Within DFT (PBEsol), SrRu2As2 [I4/mmm] is found to have a calculated band gap of 0.00 eV. As measured, SrRu2As2 (I4/mmm) has a band gap of 0 eV (a metal, no gap).
Cs2NaMoCl6 [R3] was studied in r2SCAN+U+rVV10, where its formation energy equals -1.91 eV per atom.
Within r2SCAN+U, MnMo2O7 [Pnnm] is found to have a volume of 20.4 Å³ per atom.
Within r2SCAN meta-GGA, HfTcP [P-62m] is found to have a net magnetic moment of 0.00 μB per atom.
Within BEEF-vdW against the same mixture, W2MoN2 [R-3m] (compare: mixture) is found to have an energy in BEEF-vdW above the mixture of its competing phases of 37 meV per atom.
Within r2SCAN meta-GGA, Lu3TlB [Pm-3m] is found to have a shear modulus of 52 GPa and a Young's modulus of 125 GPa.
Zr2TiPb [P42/mmc] was studied in DFT (PBE), where its largest atomic moment equals 0.25 μB, its magnetisation equals 0.07 T, its size of the spin polarisation at Fermi level equals 9 % and its lead of parallel spins over the best other order equals 1 meV per magnetic atom.
Within DFT (PBE), Eu2GaTaO6 [P21/c] is found to have a largest atomic moment of 6.62 μB, a magnetisation of 0.00 T and a lead of parallel spins over the best other order of 0.0 meV per magnetic atom.